First-principles data

La2 Mn1 Ni1 O6 in Fm-3m, #225; MACE-MPA-0 (machine-learned potential); volume: 11.9 Å³/atom
Au1 Cs1 O1 in Cmcm, #63; MACE-MPA-0 (machine-learned potential) (remark: doubtful: it relaxed to a cell whose proportions differ from the given one's by over 8%); volume: 33.5 Å³/atom [experiment: Au1 Cs1 O1 (I4/mmm): volume = 26.54 Å³/atom (diffraction)]
Ni1 Pt3 Si4 in Pm, #6; RPBE; density of states within about 0.2 eV of the Fermi level: 0.287 states/eV per atom
Mo1 Nb2 Ru9 in P4/mmm, #123, (110) in-plane biaxial strain of -4.5%; PBE; volume: 13.8 Å³/atom
rock-salt SnTe in Fm-3m; PBE; volume: 32.9 Å³/atom [experiment: volume = 31.45 Å³/atom (diffraction)]
Br2 Mn1 in C2/m, #12, (001) in-plane biaxial strain of +1.6%; MS2 (remark: doubtful); hole mass (harmonic mean over directions): 1.461 m_e
TiRuWN3 in Pm; r2SCAN; mean distance from the Ru site to its 6 nearest neighbours: 2.311 Å
Al1 Nb1 O6 Pb2 in P4/mmm, #123; MACE-MPA-0 (machine-learned potential); lowest optical phonon at the zone centre (negative if imaginary): -99.79 cm⁻¹
GeSiO4 in I-4m2; PBEsol; volume: 9.7 Å³/atom
La1 Ni2 Si3 in P6/mmm, #191; PBEsol; density of states within about 0.2 eV of the Fermi level: 0.467 states/eV per atom
C1 Hf2 N1 in Cm, #8; PBE; volume: 12.2 Å³/atom
orthorhombic La<sub>2</sub>Ti<sub>2</sub>O<sub>7</sub> in Cmc2<sub>1</sub>, #36, (010) in-plane biaxial strain of -1%; PBEsol; lattice constant a: 3.853 Å; lattice constant b: 25.62 Å; lattice constant c: 5.473 Å; density: 5.968 g/cm³; mean distance to the nearest neighbour: 1.965 Å; shortest distance from La to its first shell of neighbours: 2.382 Å [experiment: unstrained La2Ti2O7 (monoclinic layered perovskite, P21): density = 5.78 g/cm³ (theoretical density from unit cell)]
Al1 N5 Sc3 Y1 in R3m, #160; PBE; volume: 11.5 Å³/atom
Si3GeN4SeO in P1; PBEsol; electron effective mass: 0.68 m_e
cubic SrTiO<sub>3</sub> in Pm-3m, #221, +1.2% axial strain in the [111] direction; LDA; mean electronic relative permittivity: 6.404 [experiment: unstrained SrTiO3 (Pm-3m): electronic permittivity = 6.2 (from n squared)]
ordered Sn<sub>0.25</sub>Ge<sub>0.75</sub>O<sub>2</sub> in Cmmm, #65, -1.2% axial strain in the [010] direction; PBEsol; electron effective mass: 0.20 m_e